Crystal; Space group; Functional; Remark; Result; measured
α-quartz SiO2; P3_221, no. 154; GW (G0W0 from PBE); -; computed smallest valence-to-conduction band gap at the same k-point 9.075 eV; SiO2 (P42/mnm): optical gap = 8.75 eV (single crystal, 290 K, optical absorption threshold)
Ti2CS2; I4/mmm, no. 139; PBE+D3(BJ); doubtful; density of electronic states g(E) within roughly 0.2 eV on either side of the Fermi level 0.254 states/eV per atom; -